First-principles data

Compound & Symmetry & Case & measured & Theory & Remark & Result \\
\hline
ordered Ir$_{2}$Ge$_{0.5}$Si$_{0.5}$ & R$\bar{3}$m & - & - & r2SCAN & - & density of states within about 0.2 eV of the Fermi energy 0.821 states/eV per atom \\
ordered LiIn$_{0.5}$Al$_{0.5}$Se$_{2}$ & I$\bar{4}$ & - & - & PBE & - & m$_{h}$* (harmonic average over directions) 0.554 mₑ \\
fluorite-type PtAl2 & Fm-3m & - & - & LDA & - & density of states within about 0.2 eV of the Fermi energy 0.398 states/eV per atom; mean Fermi velocity ⟨v$_{F}$⟩ 9.842 10⁵ m/s \\
Cs$_{2}$NaAuCl$_{6}$ & I4/mmm & +2.4% biaxial strain in the (110) plane & - & MACE-MPA-0+D3(BJ) (machine-learned potential) & - & elastic strain energy 3.964 meV atom⁻¹; ⟨σ$_{∥}$⟩ (tension positive) 0.796 GPa \\
Nb$_{2}$SiC & P4/mmm & - & - & r2SCAN & - & stiffness matrix element C13 81.26 GPa; stiffness matrix element C33 444.0 GPa; stiffness matrix element C44 84.29 GPa; ν$_{H}$ 0.256; speed of sound (longitudinal, polycrystalline) 7.395 km/s; S-wave velocity of the polycrystalline material 4.233 km/s \\
cubic BaTiO3 & Pm-3m & -4.5% biaxial strain in the (001) plane & unstrained BaTiO3 (Pm-3m): volume = 12.89 Å³/atom (diffraction) & rigid-ion Morse (force field) & - & volume per atom 12.4 Å^3/atom \\
orthorhombic IrCu5MoW & Amm2 & - & - & PET-OMat-S (machine-learned potential) & - & softest optical mode frequency at q = 0 (negative if unstable) 43.88 cm-1 \\
ordered Ga$_{0.5}$AlIn$_{0.5}$O$_{3}$ & Cm & - & - & PBE & - & d$_{min}$(Al–first shell) 1.789 angstrom; d$_{max}$ from Al to its first coordination shell 2.071 angstrom \\
In$_{3}$Ga$_{2}$Al$_{2}$P$_{7}$ & R3m & +2.4% biaxial strain in the (10-10) plane & - & PBE & - & theoretical direct band gap 0.778 eV \\
L12 TiPt$_{3}$ & - & - & - & optB88-vdW & - & bulk modulus 237 GPa \\
PbZnSeTe & R3m & - & - & PBEsol & - & calculated density 7.855 g/cc; avg. NN distance r$_{NN}$ 2.836 angstrom; cell parameter a 4.128 angstrom; lattice constant c 20.59 angstrom; average nearest-neighbor distance at the 6-coordinate Zn site 2.784 angstrom \\
A15 Ta$_{3}$Au & - & +3% biaxial strain in the (110) plane, other dimensions held & - & PBEsol & - & density of states within about 0.2 eV of the Fermi energy 1.431 states/eV per atom; ⟨σ$_{∥}$⟩ (tension positive) 12.49 GPa \\
ordered Hf$_{0.2}$Zr$_{0.8}$N & I4/m & - & - & MACE-MPA-0 (machine-learned potential) & without LO-TO splitting & maximum zone-center phonon frequency (no LO-TO splitting) 482 cm-1 \\
Al$_{3}$V$_{3}$N$_{8}$ & Pm & - & - & PBEsol & - & cell parameter a 7.485 angstrom; unit-cell parameter b 3.175 angstrom; lattice constant c 7.792 angstrom; calculated density 3.494 g/cc; avg. NN distance r$_{NN}$ 1.802 angstrom; conventional unit cell angle β 117.4 degrees \\
zirconium ditelluride & - & ultrathin sheet, -1.5% biaxial strain in its plane & - & PET-OMAD-S (machine-learned potential) & without LO-TO splitting & maximum zone-center phonon frequency (no LO-TO splitting) 230 cm-1 \\
MnFe2 & Fmmm & -3% biaxial strain in the (001) plane & - & PBE & - & density of states within about 0.2 eV of the Fermi energy 1.083 states/eV per atom; mean Fermi velocity ⟨v$_{F}$⟩ 3.186 10⁵ m/s; spin polarization near E$_{F}$ 43.95 %; largest atomic spin magnetic moment 2.178 μB; elastic strain energy 31.16 meV atom⁻¹; ⟨σ$_{∥}$⟩ (tension positive) -14.13 GPa \\
MoSeTe & R3m & +2.25% shear strain between [1-100] and [11-20] & - & WC & - & theoretical direct band gap 1.251 eV \\
silica & P1 & -2% biaxial strain in the (001) plane & - & LDA & doubtful & m$_{h}$* (harmonic average over directions) 5.721 mₑ \\
CdZn3SSe3 & R3m & - & - & PBEsol & - & volume per atom 22.9 Å^3/atom \\
HfMoPt$_{8}$ & P$\bar{1}$ & +1.2% uniaxial strain along [001] & - & PBEsol & - & cell parameter a 4.818 angstrom; unit-cell parameter b 4.827 angstrom; lattice constant c 7.451 angstrom; calculated density 19.78 g/cc; avg. NN distance r$_{NN}$ 2.742 angstrom; d$_{min}$(Mo–first shell) 2.751 angstrom \\
CdScAlO$_{4}$ & R3m & - & - & mBJ & - & theoretical band-gap energy 3.21 eV \\
CoPd$_{3}$GeSi$_{3}$ & Pm & - & - & PBE & - & heat of formation -0.49 eV/atom \\
In2AlP2Sb & I-4m2 & on the lattice of In2AlAs2Sb & - & PET-MAD-S 1.6 (machine-learned potential) & without LO-TO splitting & maximum zone-center phonon frequency (no LO-TO splitting) 361 cm-1 \\
BaSrHf2O6 & P4/mmm & +1.5% shear strain between [110] and [001] & - & PBE & doubtful: the result may have an error that comes from the set-up or the analysis & average electron effective mass 0.50 mₑ \\
MnFeSn & P6$_{3}$/mmc & - & - & PBE & - & net magnetic moment μ 1.42 Bohr magnetons per atom \\
K$_{3}$LaCl$_{6}$ & Fm$\bar{3}$m & - & - & HSE06@PBE & - & theoretical direct band gap 5.767 eV \\
cubic BaF2 & Fm-3m & - & band gap = 10.5 eV & GW (G0W0 from PBE) & - & theoretical band-gap energy 9.50 eV \\
As$_{2}$SiO$_{5}$ & Cmc2$_{1}$ & - & - & mBJ & - & m$_{h}$* (harmonic average over directions) 2.671 mₑ \\
Ni$_{3}$Au$_{3}$Sn$_{2}$ & R$\bar{3}$m & - & - & AM05 & - & density of states within about 0.2 eV of the Fermi energy 0.480 states/eV per atom \\
ordered GaTe$_{0.375}$Se$_{0.375}$S$_{0.25}$ & Pm & +6.75% shear strain between [100] and [010] & - & PBE+D3 & - & average electron effective mass 0.13 mₑ \\
SC16 gallium arsenide & Pa$\bar{3}$ & -1.5% biaxial strain in the (111) plane & - & LDA & - & elastic strain energy 4.461 meV atom⁻¹; ⟨σ$_{∥}$⟩ (tension positive) -2.393 GPa \\
silver chromium disulfide & R3m & - & - & PBE & - & heat of formation -0.48 eV/atom \\